Computed values

CsCl-type CoAl, +2% uniaxial strain along [111] by MACE-MPA-0 (machine-learned potential) -> atomic volume 11.7 A^3/atom
hexagonal CaFCl (No. 194), -0.75% uniaxial strain along [1-100] by PBE -> atomic volume 18.7 A^3/atom [measured: unstrained CaFCl (P4/nmm): volume 17.23 Å³/atom (diffraction)]
tetragonal RbN2 (No. 139), +1.5% biaxial strain in the (100) plane by r2SCAN -> atomic volume 21.7 A^3/atom
β′-AuZn by MACE-MPA-0 (machine-learned potential) -> atomic volume 16.2 A^3/atom [measured: volume 15.48 Å³/atom (diffraction)]
cubic Ca2SrIrO6 (No. 225) by PBEsol -> atomic volume 14.6 A^3/atom
monoclinic In2AlAsSb2 (No. 6), +0.5% biaxial strain in the (010) plane by CHGNet 0.3.0 (machine-learned potential) -> atomic volume 31.8 A^3/atom
triclinic TaVMoO8 (No. 1), P1 order with 80% unlike pairs by r2SCAN -> atomic volume 13.3 A^3/atom
SrTeO3 (P21/m) by SevenNet-l3i5 (machine-learned potential) -> atomic volume 17.1 A^3/atom [measured: SrTeO3 (C2): volume 17.89 Å³/atom (295 K, diffraction)]